With SevenNet-0 (machine-learned potential), we obtain for monoclinic SnSi$_7$C$_8$ (Pm) ([010], [100] shear strain component = +1.5%) an energy relative to the unstrained structure of 0.847 meV per atom and a τ$_{shear}$ of 1.612 GPa.

Calculations on tetragonal AlTaO$_4$ (aluminum tantalate) (I4$_1$/a) with LDA (remark: doubtful: it includes the strain energy of another functional's geometry) yield a total energy with respect to the P-4m2 structure of -151.4 meV per atom.

Calculations on hexagonal Cd$_2$SSe (P6$_3$mc) with PBE yield a volumetric mass density of 4.994 g cm⁻³, a mean nearest-neighbour distance of 2.599 Å, an a of 4.290 Å and a Cd-site bond length averaged over the 4 nearest neighbours of 2.628 Å.

Calculations on rhombohedral LiMg$_2$Cd$_3$O$_8$ (R3m) with PBE+U yield a DOS within ~0.4 eV of E$_F$ of 0.817 states/eV per atom.

With PET-OMat-S (machine-learned potential), we obtain for tetragonal Fe$_2$CoAl (P4/mmm) a formation energy per atom of -0.2 eV per atom.

With PBEsol, we obtain for CsCl-type RuTa (remark: doubtful: the cell is unstable against strain in DFT) an elastic stiffness coefficient c$_{11}$ of 142.3 GPa, an elastic stiffness coefficient c$_{12}$ of 340.8 GPa and an elastic stiffness coefficient c$_{44}$ of 91.72 GPa.

With PBE, we obtain for cubic Ca (calcium) (Fm-3m) (pressurized to 8 GPa) a compression modulus of 40 GPa. Experiment gives Ca (fcc, Fm-3m) at ambient pressure a bulk modulus of 17.2 GPa (298 K, annealed).

Calculations on monoclinic hafnia with HSE03 yield a theoretical min. direct gap of 5.412 eV. In experiments on it, the smallest direct gap is 5.61 eV (monoclinic, powder, 300 K, diffuse reflectance).

With PBE, we obtain for orthorhombic MnCo$_7$ (Cmm2) a mean atomic volume of 11 Å^3/atom.

With PBE, we obtain for Na2NbNO6 (R32) a theoretical electronic band gap of 1.9 eV.

With PBE+D3(BJ), we obtain for InAlS3 (Cm) (-2% uniaxial strain along [010]) a longest In–X distance (X = first-shell neighbor) of 2.671 Å and an average lateral strain of 0.383 %.

Calculations on tetragonal LiInTe$_2$ (lithium indium telluride) (I4/mcm) with HSE06+D3(BJ) yield a theoretical min. direct gap of 1.325 eV. Experimentally, LiInTe2 (tetragonal, I-42d) has a band gap of 1.5 eV (direct).

Calculations on bct tin (I4/mmm) with LDA yield a volumetric mass density of 7.667 g cm⁻³, a mean nearest-neighbour distance of 3.247 Å, an a of 3.491 Å, a cell length c of 4.219 Å and a Sn-site bond length averaged over the 12 nearest neighbours of 3.328 Å. In experiments on Sn (I4/mmm), a = 3.182, c = 5.831 Å (diffraction). In experiments on Sn (white tin, I41/amd), the density is 7.29 g/cm³ (288 K).

With PBE0@PBE, we obtain for a sheet of PbSeO3 an EA of 1.5 eV.

Calculations on trigonal Au$_3$In$_4$Sn$_2$ (P-3m1) (ε_[0001] = +2.25%, uniaxial) with r2SCAN yield a mean atomic volume of 24 Å^3/atom.

With r2SCAN, we obtain for monoclinic Mg$_2$CdZnO$_4$ (Pm) ((001) in-plane biaxial strain of +2%) a theoretical electronic band gap of 1.7 eV.

Calculations on layered perovskite potassium tetrafluoromanganate(II) with LDA yield a mean atomic volume of 15 Å^3/atom.

Calculations on orthorhombic InGa$_2$P$_2$As (Imm2) (ε_[100] = -1.2%, uniaxial) with PBEsol yield an a of 3.932 Å, a cell length b of 3.997 Å, a cell length c of 17.15 Å, a volumetric mass density of 4.819 g cm⁻³, a mean nearest-neighbour distance of 2.409 Å and a shortest Ga nearest-neighbour distance of 2.369 Å.

Calculations on monoclinic indium germanate with PBE (remark: doubtful: it includes the strain energy of another functional's geometry) yield a formation energy per atom of -1.6 eV per atom.

With PET-OMAD-S (machine-learned potential), we obtain for ScGeSbTe4 (I-4m2) (+0.75% biaxial strain in the (001) plane) a mean atomic volume of 30 Å^3/atom.

Calculations on PtAg (R-3m) (on the lattice of PtCu) with PBE yield a mean nearest-neighbour distance of 2.671 Å and an Ag-site bond length averaged over the 12 nearest neighbours of 2.707 Å.

With r2SCAN, we obtain for Ge3Si5 (Cmm2) a formation energy per atom of 0.0 eV per atom.

With r2SCAN, we obtain for hexagonal Ni$_2$Sn (P6$_3$/mmc) (pressurized to 10 GPa) an a of 4.181 Å, a cell length c of 5.123 Å, a volumetric mass density of 10.11 g cm⁻³, a mean nearest-neighbour distance of 2.463 Å and a Sn-site bond length averaged over the 11 nearest neighbours of 2.614 Å.

Calculations on rhombohedral IrCo (R-3m) (under uniaxial strain of +2.4% in the [0001] direction, other dimensions fixed) with PBE yield a magnetization M of 0.0 μB per atom.

With PBE, we obtain for orthorhombic Y$_2$Ni$_8$GaAl (Cmmm) a DOS within ~0.4 eV of E$_F$ of 0.666 states/eV per atom.

With PBE, we obtain for beta-Si3N4 (P63/m) (+2.25% shear strain between [0001] and [11-20]) a mean nearest-neighbour distance of 1.744 Å, a shortest Si nearest-neighbour distance of 1.742 Å and a longest Si–X distance (X = first-shell neighbor) of 1.751 Å.

With rev-vdW-DF2, we obtain for trigonal VWSSe$_3$ (P3m1) (in the unit cell of NbWSSe$_3$) a DOS within ~0.2 eV of E$_F$ of 0.350 states/eV per atom, a spin polarization P close to the Fermi level of -49.25 % and a largest local magnetic moment (spin contribution) of 0.751 μB.

Calculations on rhombohedral InAlPSb (R3m) ((0001) in-plane biaxial strain of +2%) with r2SCAN+D3(BJ) yield a theoretical min. direct gap of 0.425 eV.

Calculations on orthorhombic MnCoB (Fmmm) with PBE yield a magnetization M of 0.8 μB per atom.

Calculations on α-germanium telluride (R3m) with PBE yield an a of 4.227 Å, a cell length c of 10.92 Å, a volumetric mass density of 5.905 g cm⁻³ and a mean nearest-neighbour distance of 2.851 Å. When GeTe (R3m) is measured, a = 4.162, c = 10.672 Å (polycrystal, 295 K, XRD) and the density is 6.2 g/cm³ (rhombohedral, low-temperature, experimental density).

With LDA, we obtain for trigonal TiSiC$_2$ (P3m1) (under biaxial strain of +2% in the (0001) plane, other dimensions fixed) (remark: without LO-TO splitting) a maximum zone-center phonon frequency (no LO-TO splitting) of 805 cm-1.

With PBE+U, we obtain for cubic TiO$_2$ (titanium dioxide) (Fd-3m) ((001) in-plane biaxial strain of +1.2%) a mean atomic volume of 26 Å^3/atom. In experiments on unstrained TiO2 (P42/mnm), the volume is 10.41 Å³/atom (diffraction).